DFT results

Formula & Symmetry & Case & Method & Remark & Volume [Å³ per atom] & measured \\
\hline
Rb2SrCd2S4 & C2/m & - & DFT (PBEsol) & - & 27.9 & - \\
Ga$_{4}$Al$_{2}$PSb$_{5}$ & P3m1 & - & TPSSh & - & 27.5 & - \\
W$_{2}$AlInO$_{8}$ & Cm & - & TM & - & 11.0 & - \\
B1 MgSe & - & ε$_{biax}$ = +1.5% in the (110) plane & DFT (r2SCAN) & - & 20.8 & - \\
Ti$_{6}$Ru$_{2}$CoNiCu$_{2}$ & I4mm & - & DFT (PBEsol) & - & 13.7 & - \\
β-HgS & F$\bar{4}$3m & - & SCAN+rVV10 & - & 25.5 & volume = 25.05 Å³/atom (diffraction) \\
GaSb & P4$_{2}$/mnm & - & DFT (PBEsol) & - & 30.2 & - \\
Au$_{4}$Si & I$\bar{4}$2m & uniaxial [110] strain of -1.5% & optB88-vdW & - & 18.5 & - \\
K4OBr2 & I4/mmm & - & DFT (r2SCAN) & - & 31.3 & volume = 31.25 Å³/atom (diffraction) \\
Sc$_{2}$ZrTiCu$_{8}$ & I4/mmm & - & hybrid DFT (HSE06) & - & 14.9 & - \\
In4Ga2P3Sb3 & Pmm2 & - & DFT (r2SCAN) & - & 28.2 & - \\
CdZn$_{5}$O$_{6}$ & C222 & - & DFT (PBEsol) & - & 12.4 & - \\
TlInRuH$_{6}$ & P312 & - & optB88-vdW & - & 12.8 & - \\
Sc$_{3}$Rh$_{3}$Fe$_{2}$CoCd$_{3}$ & Imm2 & - & DFT (r2SCAN) & doubtful: it relaxed to a cell whose proportions differ from the given one's by over 8% & 16.2 & - \\
wolframite-type MgMoO$_{4}$ & - & - & r2SCAN+rVV10 & - & 10.8 & MgMoO4 (C2/m): volume = 13.23 Å³/atom (293 K, diffraction) \\
WMo4 & R-3m & - & hybrid DFT (HSE06) & - & 15.5 & - \\
BeGePAs & Cc & - & PET-OMAD-S+D3(BJ) (machine-learned potential) & - & 17.8 & - \\
Ba3Sc4O9 & R-3m & - & SevenNet-l3i5 (machine-learned potential) & - & 14.8 & - \\
SnSTe & I2$_{1}$2$_{1}$2$_{1}$ & - & DFT-LDA & doubtful: it relaxed to a cell whose proportions differ from the given one's by over 8% & 30.4 & - \\
CuNiAgIn$_{2}$ & Cm & - & DFT (r2SCAN) & - & 17.4 & - \\
Pb$_{2}$AlTaO$_{6}$ & Fm$\bar{3}$m & at 1.5 gigapascals & SevenNet-0 (machine-learned potential) & - & 12.3 & - \\
Cu$_{2}$CdSnSeTe$_{3}$ & Cm & - & DFT (r2SCAN) & - & 28.8 & - \\
Ta$_{5}$V$_{3}$W$_{2}$Ru$_{2}$ & I4mm & - & PET-OMat-S (machine-learned potential) & - & 15.9 & - \\
Rb$_{2}$ZrCl$_{6}$ & R$\bar{3}$ & ε$_{biax}$ = +2.4% in the (11$\bar{2}$0) plane & rVV10 & - & 29.3 & unstrained Rb2ZrCl6 (Fm-3m): volume = 29.29 Å³/atom (diffraction) \\